At the GGA-PBEsol level, Ba3CaPb2O8 in P-3m1, trigonal shows a hole eff. mass (directional harmonic avg.) of 1.069 mₑ.
At the DFT-LDA level, Rh3Te4 in C2/m, monoclinic shows a volume per atom of 21.4 Å3/atom.
At the r²SCAN level, Ba3V2O8 in R-3m, rhombohedral shows a theoretical E_gap of 4.15 eV. Experiment gives Ba3V2O8 (R-3m) a band gap of 3.8 eV (powder, diffuse reflectance).
According to MACE-MPA-0 (machine-learned potential), Ta4CoCu3Al4 in Amm2, orthorhombic has a K0 of 186 GPa.
According to DFT-LDA, Ag2CdSiSe4 in Pmn21, orthorhombic has a theoretical E_gap of 0.20 eV.
According to optB88-vdW, VF5 in P4/n, tetragonal (remark: doubtful) has an electron effective mass m* of 8.75 mₑ.
According to SOGGA, Mn2FeCoNi2 in P3m1 has a formation energy from the elements of 0.13 eV atom⁻¹.
According to GGA-PBEsol, LuInSc2Tl4Se8 in C2/m has a volume per atom of 25.9 Å3/atom.
According to mBEEF, YSc2InAs in P4/mmm, tetragonal has a theoretical E_gap of 0.00 eV.
According to GGA-PBEsol, InCuAl2O4 in P-6m2, hexagonal (-0.75% uniaxial strain parallel to [11-20]) has a strain energy per atom of 0.603 meV atom⁻¹ and a uniaxial stress (tension positive) of -2.105 GPa.
At the GGA-PBEsol level, Zn5In2S8 in I-4m2, tetragonal (+1.6% uniaxial strain parallel to [110]) shows a hole eff. mass (directional harmonic avg.) of 0.450 mₑ, a strain energy per atom of 0.712 meV atom⁻¹ and a uniaxial stress (tension positive) of 0.750 GPa.
At the PET-MAD-S 1.6 (machine-learned potential) level, Rb2MgBr2Cl2 in I4/mmm, tetragonal shows a K0 of 21 GPa.
According to r2SCAN-L, Ga5Al2Sb7 in I-4m2, tetragonal has a theoretical E_gap of 0.59 eV.
At the PET-OMat-S (machine-learned potential) level, TaCo4Ga3 in I4/mmm, tetragonal shows a C44 of 99.70 GPa, a Poisson's ratio νH in the Hill approximation of 0.311, a polycrystalline longitudinal sound velocity of 5.094 km/s, a polycrystalline shear wave velocity of 2.665 km/s and a ΘD (elastic) of 381.0 K.
According to r²SCAN, a sheet of FeCl3 (remark: not the ground state) has a net magnetization of 1.25 μ_B/atom.
At the vdW-DF-cx level, LaAuO3 in Pm-3m (remark: without LO-TO splitting) shows a highest-frequency Γ mode without LO–TO splitting of 694 1/cm.
According to HSE, MgCr3VS8 in R3m has a net magnetization of 0.69 μ_B/atom.
At the BLYP level, NaCl-type AlP shows a volume per atom of 17.6 Å3/atom.
According to OFR2, Pb2MgZnTe4 in Pmmm, orthorhombic (remark: doubtful: it includes the strain energy of another functional's geometry) has a formation energy from the elements of -0.39 eV atom⁻¹.
At the optPBE-vdW level, Ti3Ru2Ir in I4/mmm, tetragonal ((001) biaxial strain, ε = +2.4%) shows a mean density of states in a window of roughly ±0.4 eV centred on EF of 0.941 states/eV per atom.
According to r²SCAN, Ga2SeSTe in Cc (+4.5% shear strain between [010] and [001]) has an absorption edge at α = 10 μm⁻¹ of 2.824 eV, a reflectivity at 589 nm of 23.78 %, a n at 589 nm of 2.904, an extinction coefficient κ (λ = 589 nm) of 0.001, a n at 193 nm of 1.979 and an extinction coefficient κ (λ = 193 nm) of 1.975.
At the HSE level, Ir2Pd2SbAs in P4mm, tetragonal shows a mean density of states in a window of roughly ±0.2 eV centred on EF of 0.117 states/eV per atom.
According to HSE, CuIn2Bi in R3m, rhombohedral (pressure: 3 GPa) has a mean density of states in a window of roughly ±0.2 eV centred on EF of 0.355 states/eV per atom and an average Fermi velocity of 10.82 10⁵ m/s.
At the r²SCAN level, Sn2N3O10 in Cm, monoclinic shows an average distance from the N site to its 4 nearest neighbors of 1.677 Å.
At the WC level, SnC2N4 in Pn-3m, cubic (remark: doubtful) shows an electron effective mass m* of 1.40 mₑ.
At the CHGNet 0.3.0 (machine-learned potential) level, brookite TiO2 in Pbca (-0.75% biaxial strain in the (001) plane) shows a strain energy per atom of 0.884 meV atom⁻¹ and an average in-plane normal stress (+ tensile, − compressive) of -1.737 GPa.
According to MACE-MPA-0 (machine-learned potential), V5Au7 in C2/m, monoclinic has a volume per atom of 16.1 Å3/atom.
According to rVV10, C12H8AgN5O3 in C2, monoclinic (pressure: 6 GPa) has an electron effective mass m* of 1.75 mₑ.
At the r²SCAN level, Co3Al2 in R-3m, rhombohedral shows a mean density of states in a window of roughly ±0.2 eV centred on EF of 0.587 states/eV per atom, a spin polarization P close to the Fermi level of -38.37 % and a maximum spin magnetic moment on a single atom of 1.261 μB.
According to r²SCAN, cubic SrRuO3 has a volume per atom of 12.3 Å3/atom. In the lab, SrRuO3 (Pnma) shows a volume of 12.08 Å³/atom (diffraction).
According to WC, CdSiO3 in R-3, rhombohedral has a C33 of 269.4 GPa, a C44 of 44.01 GPa, a Poisson's ratio νH in the Hill approximation of 0.329, a polycrystalline longitudinal sound velocity of 6.853 km/s, a polycrystalline shear wave velocity of 3.463 km/s and a ΘD (elastic) of 528.3 K.
According to r2SCAN+rVV10, α-Mg2C3 (pressure: 3 GPa) has an absorption edge at α = 10 μm⁻¹ of 3.296 eV, a reflectivity at 589 nm of 20.75 %, a n at 589 nm of 2.674, an extinction coefficient κ (λ = 589 nm) of 0.000, a n at 193 nm of 1.202 and an extinction coefficient κ (λ = 193 nm) of 0.942.